DFT results

| Compound | Symmetry | Case | experimental value | Method | Remark | Result |
|---|---|---|---|---|---|---|
| BiAl3O6 | Pm | - | - | SevenNet-l3i5 (machine-learned potential) | - | lowest optical phonon at the zone centre (negative if imaginary) 41.49 cm⁻¹ |
| Pb3ZrTi2O9 | Cmm2 | - | - | PBE+U | doubtful | mean electron mass 0.95 electron masses |
| lanthanum oxide chloride | P4/nmm | - | LaOCl (P4/nmm): static permittivity 10.8 (nanostructure, along c) | GGA-PBEsol | - | static permittivity 15.5 |
| AlTaO4 | P-4m2 | at 8 GPa | - | GW (G₀W₀@PBE) | - | calculated band gap 4.72 eV |
| CuZr | Cm | - | - | GGA-PBE | doubtful: it includes the strain energy of another functional's geometry | energy of formation -0.14 eV per atom |
| SnZnO2 | P3m1 | - | - | PBE+D3(BJ) | doubtful: the gap is so narrow that the bands may be crossed or inverted | calculated smallest direct gap 0.745 eV |
| ordered AlTe0.5S0.5 | Fmmm | - | - | PET-MAD-S 1.6 (machine-learned potential) | - | volume 25.1 Å³ per atom |
| ReMoS4 | - | sheet, uniaxially strained in-plane by +0.8%, normal to a shortest lattice vector | - | r²SCAN | - | density of states within about 0.2 eV of the Fermi level 0.465 states/eV per atom |
| Na4CuTl3 | P-4m2 | - | - | WC | - | calculated band gap 0.00 eV |
| EuGe2-type calcium disilicide | P-3m1 | biaxially strained by -2.25% in the (11-20) plane | - | MACE-MPA-0 (machine-learned potential) | - | energy relative to the unstrained cell 8.087 meV/atom; mean in-plane stress, positive in tension -2.795 GPa |
| Ir6Li6Zn2SnGe | Fmm2 | - | - | PET-OMat-S (machine-learned potential) | - | volume 14.0 Å³ per atom |
| LuGa2AlO6 | R3 | - | - | GGA-PBEsol | - | mean electron mass 0.31 electron masses |